Computed values

Formula	Symmetry	System	Functional	Remark	Result	experimental value
Ba4TeS3	#221	-	PET-OMAD-S (machine-learned potential)	-	polycrystalline shear wave velocity 2.172 km s⁻¹; Debye temperature from elastic wave velocities 220.7 K	-
Al2AsSb	#115	-	DFT (PBE)	-	polycrystalline shear wave velocity 2.996 km s⁻¹; Debye temperature from elastic wave velocities 329.6 K	-
ScInN2	#156	ε_biax = -3% in the (0001) plane	DFT (PBEsol)	-	polycrystalline shear wave velocity 2.887 km s⁻¹; Debye temperature from elastic wave velocities 398.6 K	-
Sr4TeS3	Pm-3m	-	PET-OMAD-S (machine-learned potential)	-	polycrystalline shear wave velocity 2.654 km s⁻¹; Debye temperature from elastic wave velocities 284.7 K	-
rhombohedral GeTe	-	ε_biax = -1% in the (0001) plane	DFT (PBEsol)	-	polycrystalline shear wave velocity 2.331 km s⁻¹; Debye temperature from elastic wave velocities 258.8 K	unstrained GeTe (R3m): Debye temperature = 166 K (calorimetric, from liquid-helium-range heat capacity); unstrained GeTe (rhombohedral, R3m): transverse speed of sound = 1.959 km/s (ceramic, 300 K, ultrasonic flaw detector)
InAl2PAs2	#119	-	DFT (PBEsol)	-	polycrystalline shear wave velocity 2.955 km s⁻¹; Debye temperature from elastic wave velocities 341.8 K	-
Mg4Ni3AgSb4	P-43m	-	DFT (PBEsol)	-	polycrystalline shear wave velocity 2.652 km s⁻¹; Debye temperature from elastic wave velocities 329.0 K	-
GaBP2	P3m1	+3% biaxial strain in the (0001) plane	DFT (PBEsol)	-	polycrystalline shear wave velocity 4.517 km s⁻¹; Debye temperature from elastic wave velocities 583.6 K	-
Li3AgCl4	#221	-	PET-OMAD-S (machine-learned potential)	-	polycrystalline shear wave velocity 2.270 km s⁻¹; Debye temperature from elastic wave velocities 289.0 K	-
SrPbF4	P4/mmm	-	DFT (PBEsol)	-	polycrystalline shear wave velocity 2.149 km s⁻¹; Debye temperature from elastic wave velocities 281.7 K	-
K4Li4TeS3	I4mm	-	DFT (PBEsol)	-	polycrystalline shear wave velocity 2.575 km s⁻¹; Debye temperature from elastic wave velocities 298.3 K	-
Na8SO3	#221	-	DFT (PBEsol)	-	polycrystalline shear wave velocity 3.235 km s⁻¹; Debye temperature from elastic wave velocities 422.0 K	-
CuAg3I4	#215	-	vdW-DF	-	polycrystalline shear wave velocity 0.921 km s⁻¹; Debye temperature from elastic wave velocities 92.93 K	-
CuAu-ordered GaAlAs2	P-4m2	-	DFT (PBEsol)	-	polycrystalline shear wave velocity 3.027 km s⁻¹; Debye temperature from elastic wave velocities 353.1 K	-
ZnCd3Se4	P-43m	-	PET-OMAD-S (machine-learned potential)	-	polycrystalline shear wave velocity 1.800 km s⁻¹; Debye temperature from elastic wave velocities 201.8 K	-
K4Br3Cl	Pm-3m	-	PET-OMAD-S (machine-learned potential)	-	polycrystalline shear wave velocity 1.778 km s⁻¹; Debye temperature from elastic wave velocities 181.9 K	-
CaPb3Te4	Pm-3m	-	PET-OMAD-S (machine-learned potential)	-	polycrystalline shear wave velocity 1.691 km s⁻¹; Debye temperature from elastic wave velocities 175.0 K	-
LaPd	#63	-	DFT (PBEsol)	-	polycrystalline shear wave velocity 1.536 km s⁻¹; Debye temperature from elastic wave velocities 177.7 K	-
4H-ZnS	-	initial symmetry P63mc	DFT (PBEsol)	-	polycrystalline shear wave velocity 2.861 km s⁻¹; Debye temperature from elastic wave velocities 355.6 K	ZnS (F-43m): transverse speed of sound = 2.78 km/s (from the shear modulus and density); ZnS (cubic, F-43m): Debye temperature = 330 K
CuAgBr2	#123	-	DFT (PBEsol)	-	polycrystalline shear wave velocity 1.355 km s⁻¹; Debye temperature from elastic wave velocities 166.2 K	-
HfSiC2	#156	ε_biax = -0.8% in the (0001) plane	DFT (PBEsol)	-	polycrystalline shear wave velocity 2.826 km s⁻¹; Debye temperature from elastic wave velocities 402.9 K	-
BaMg2BiAs	#12	-	DFT (PBEsol)	-	polycrystalline shear wave velocity 2.301 km s⁻¹; Debye temperature from elastic wave velocities 244.9 K; harmonic mean of the directional hole effective masses 0.161 mₑ	-
cubic HgF2	-	-	DFT (PBEsol)	doubtful	polycrystalline shear wave velocity 1.221 km s⁻¹	-
YSc3Ni4Bi4	#215	-	PET-OMAD-S (machine-learned potential)	-	polycrystalline shear wave velocity 2.514 km s⁻¹; Debye temperature from elastic wave velocities 305.6 K	-
K2BrCl	#123	-	PET-OMAD-S (machine-learned potential)	-	polycrystalline shear wave velocity 1.887 km s⁻¹; Debye temperature from elastic wave velocities 195.1 K	-
Hg4TeSe3	#215	-	PET-OMAD-S (machine-learned potential)	-	polycrystalline shear wave velocity 1.305 km s⁻¹; Debye temperature from elastic wave velocities 140.6 K	-
RbK3I4	#221	-	PET-OMAD-S (machine-learned potential)	-	polycrystalline shear wave velocity 1.248 km s⁻¹; Debye temperature from elastic wave velocities 117.1 K	-
In2GaN3	#71	-	DFT (PBEsol)	-	polycrystalline shear wave velocity 3.668 km s⁻¹; Debye temperature from elastic wave velocities 536.2 K	-
wolframite InTaO4	#13	-	DFT (PBEsol)	-	polycrystalline shear wave velocity 2.949 km s⁻¹; Debye temperature from elastic wave velocities 428.4 K	-
TiV2B6	R-3m	-	PET-OMAD-S (machine-learned potential)	-	polycrystalline shear wave velocity 6.787 km s⁻¹; Debye temperature from elastic wave velocities 1115 K	-
K4IF3	#221	-	DFT (PBEsol)	-	polycrystalline shear wave velocity 2.046 km s⁻¹; Debye temperature from elastic wave velocities 222.8 K	-
ZnCd3Te4	#215	-	DFT (PBEsol)	-	polycrystalline shear wave velocity 1.655 km s⁻¹; Debye temperature from elastic wave velocities 173.1 K	-